{"formula": "Y₂CBr₂", "sg": "No. 166", "xc": "HSE06+D3", "net magnetic moment μ [μB per atom]": 0.0}
{"formula": "ZnAl2O4 spinel", "sg": "Fd-3m", "xc": "r2SCAN", "electronic dielectric constant": 3.22, "lowest zone-centre optical mode frequency [cm^-1]": 193, "wavenumber of the highest vibrational mode at the Brillouin zone center with TO–LO splitting [cm^-1]": 830}
{"formula": "BaGe₂", "sg": "No. 191", "xc": "r2SCAN, from the optical spectrum", "free-carrier plasma frequency ωp [eV]": 4.22}
{"formula": "YBr₄O(ClO₂)", "sg": "No. 2", "xc": "r2SCAN+rVV10", "lowest zone-centre optical mode frequency [cm^-1]": 40, "wavenumber of the highest vibrational mode at the Brillouin zone center with TO–LO splitting [cm^-1]": 924}
{"formula": "La₃AlO", "sg": "No. 221", "xc": "r2SCAN+rVV10", "volumetric mass density [g/cm3]": 6.04, "formation energy with respect to competing phases [meV atom⁻¹]": -34, "cohesive energy (E_coh) [eV atom⁻¹]": 5.34, "total DOS at the Fermi energy [per eV per atom]": 0.48}
{"formula": "Sc₄AgC₂I", "sg": "No. 187", "xc": "phonons alone in PBEsol, at 300 K", "electron mean free path at 300 K [nm]": 4.2}
{"formula": "LaIrP", "sg": "No. 109", "xc": "PET-MAD, Reuss's bound at 300 K (on a structure that the potential relaxed and DFT didn't)", "MLFF Reuss bound on the bulk modulus at T = 300 K [GPa]": 121}
{"formula": "TiWO₂(PO₄)₂", "sg": "No. 1", "xc": "DD-r2SCANH with spin-orbit coupling", "computed VBM–CBM gap [eV]": 4.9}
{"formula": "Sr3Pb4Te7", "sg": "R3", "xc": "r2SCAN+rVV10", "electron density-of-states effective mass [m₀]": 1.20, "smallest principal value of the conduction-band effective mass tensor [m₀]": 0.29, "largest principal value of the conduction-band effective mass tensor [m₀]": 0.48, "splitting between the lowest and next conduction bands at the conduction band minimum [eV]": 0.32, "valence-band DOS effective mass [m₀]": 2.58, "hole effective mass in the lightest direction [m₀]": 0.58}
{"formula": "BaCN₂", "sg": "No. 140", "xc": "HSE06", "electronic dielectric constant": 3.59, "lowest zone-centre optical mode frequency [cm^-1]": 90, "wavenumber of the highest vibrational mode at the Brillouin zone center with TO–LO splitting [cm^-1]": 2112}
{"formula": "YAlO₃", "sg": "No. 167", "xc": "at 0 K, the Pockels tensor", "largest linear electro-optic coefficient at constant strain [pm/V]": 0.00, "maximum ratio of clamped n³r to the dielectric constant in the field direction [pm/V]": 0.00, "clamped (n³r)_max [pm/V]": 0.0}
{"formula": "RbKCu₄Si₂", "sg": "No. 166", "xc": "r2SCAN", "smallest principal value of the phonon-limited resistivity tensor at 300 K [uOhm cm]": 13.29, "ratio of the resistivity along the least conductive direction to that along the most conductive": 86.46, "electrical resistivity due to phonon scattering at 77 K, calculated with Ziman's formula and the r2SCAN functional [uOhm cm]": 3.82, "phonon-limited (1/ρ)(dρ/dT) at T = 300 K from r2SCAN [% per K]": 0.35, "τ_Drude (300 K, r2SCAN) [fs]": 9.3, "Drude plasma frequency calculated with r2SCAN [eV]": 5.15}
{"formula": "Ti2Ir2AlB2", "sg": "Cmmm", "xc": "r2SCAN", "heat of formation [eV atom⁻¹]": -1.0}
{"formula": "Li₂Sb", "sg": "No. 63", "expt.": "Li2Sb (P-62c): volume = 19.83 Å³/atom (diffraction)", "xc": "the learned potential PET-MAD, at its own relaxed structure and not DFT's", "MLIP-relaxed volume [Å³/atom]": 19.88, "formation energy from a machine learning potential at its own optimized geometries [eV atom⁻¹]": -0.626, "ΔE_MLIP vs. competing phases (all phases MLIP-relaxed) [meV atom⁻¹]": 47}
{"formula": "perovskite CaPdH₃", "xc": "PBE", "volumetric mass density [g/cm3]": 4.81, "formation energy with respect to competing phases [meV atom⁻¹]": -70, "cohesive energy (E_coh) [eV atom⁻¹]": 3.00, "total DOS at the Fermi energy [per eV per atom]": 0.14}
{"formula": "Zr₂MoTc₃", "sg": "No. 166", "xc": "PBEsol", "mean atomic volume [Å³/atom]": 17}
{"formula": "SrCeV2O8", "sg": "I-4m2", "xc": "HSE06", "computed VBM–CBM gap [eV]": 3.1}
{"formula": "CaTi4CN4", "sg": "R-3m", "xc": "PBEsol with the coupling to phonons", "electronic specific heat coefficient γ [mJ/(mol K²)]": 10.39}
{"formula": "Ba₂Mn₂SbAsF₂", "sg": "No. 51", "xc": "HSE06", "computed direct band gap [eV]": 1.73}
{"formula": "ScO(HCO₂)", "sg": "No. 25", "xc": "r2SCAN", "heat of formation [eV atom⁻¹]": -1.9}
{"formula": "larnite (Ca₂SiO₄)", "xc": "r2SCAN", "static dielectric constant ε0": 12}
{"formula": "TaI₂Cl₂", "sg": "No. 71", "xc": "r2SCAN with independent particles and optB86b-vdW's gap, where absorption reaches 1 per μm", "remark": "0.62 eV above the gap", "E(α = 1 μm⁻¹) [eV]": 1.65}
{"formula": "TiO(OH)₂", "sg": "No. 38", "xc": "r2SCAN+D4", "mean atomic volume [Å³/atom]": 9}
{"formula": "ThPdAl", "sg": "P-62m", "xc": "r2SCAN", "Drude plasma frequency calculated with r2SCAN [eV]": 3.06, "300 K resistivity of 8-nm-wide square nanowires calculated with the r²SCAN functional [uOhm cm]": 38.3, "electrical resistivity due to phonon scattering at 77 K, calculated with Ziman's formula and the r2SCAN functional [uOhm cm]": 9.29, "phonon-limited TCR at 300 K [% per K]": 0.35, "τ_Drude (300 K, r2SCAN) [fs]": 11.2, "maximum-to-minimum directional resistivity ratio from the r²SCAN functional": 2.28}
{"formula": "KCuZnS₂", "sg": "No. 119", "xc": "r2SCAN+rVV10", "static dielectric constant ε0": 11}
{"formula": "K₃CuAg₂As₂", "sg": "No. 12", "xc": "r2SCAN", "net magnetic moment μ [μB per atom]": 0.0}
{"formula": "Cs₂PdCl₄F", "sg": "No. 65", "xc": "r2SCAN", "computed VBM–CBM gap [eV]": 0.3}
{"formula": "KNa2Ni2N2", "sg": "P4/mbm", "xc": "r2SCAN+rVV10", "width of the transparency window above the lowest plasmon [eV]": 0.55, "width of the spectral range with hyperbolic behavior [eV]": 3.18, "C*": 3, "lightness in CIE L*a*b* colour space": 69, "CIE a*": 2, "CIE b*": -3}
{"formula": "PbZnTe₂", "sg": "No. 156", "xc": "HSE06", "computed VBM–CBM gap [eV]": 1.5}
{"formula": "Pb2InTaO6", "sg": "R3", "xc": "HSE06", "computed VBM–CBM gap [eV]": 4.0}
{"formula": "LiGaF4", "sg": "Cmmm", "xc": "r2SCAN", "net magnetic moment μ [μB per atom]": 0.0}
{"formula": "Li4Ni3FeO8", "sg": "R-3m", "xc": "r2SCAN+U, harmonic", "lowest optical phonon frequency at Γ from r2SCAN+U (negative if imaginary) [cm^-1]": -156, "ω_max(Γ) (r2SCAN+U, no LO-TO splitting) [cm^-1]": 603, "wavenumber of the softest cell-doubling mode from r²SCAN+U (negative when imaginary) [cm^-1]": -198, "largest imaginary phonon frequency (r2SCAN+U, reported as negative, 0 if none) [cm^-1]": -198, "maximum phonon frequency (r2SCAN+U) [cm^-1]": 608}